Calculated properties

At the r²SCAN level, AgAuIn2 (space group Pmc2_1, no. 26) (1 + 1 superlattice) shows a volume per atom of 21.4 Å³/atom.

According to HSE, ReSSe (space group F-43m) has a calculated Eg of 1.03 eV. Measurements on ReSSe (alloy, P-1) find an optical gap of 1.39 eV (exciton peak in optical absorption).

At the r²SCAN level, TiNbFe3Pt3 (space group Pmm2, no. 25) (1 + 1 superlattice) (remark: doubtful: it includes the strain energy of another functional's geometry) shows a formation energy of -0.46 eV per atom.

At the PET-OMAD-S (machine-learned potential) level, CdHgP4 (space group F222, no. 22) shows a formation energy of -0.04 eV per atom.